Calculated properties

beta-cadmium diphosphide [P43212, tetragonal] / HSE06@PBE / theoretical direct band gap: 2.313 eV [observed: band gap 2.02 eV (single crystal, 293 K)]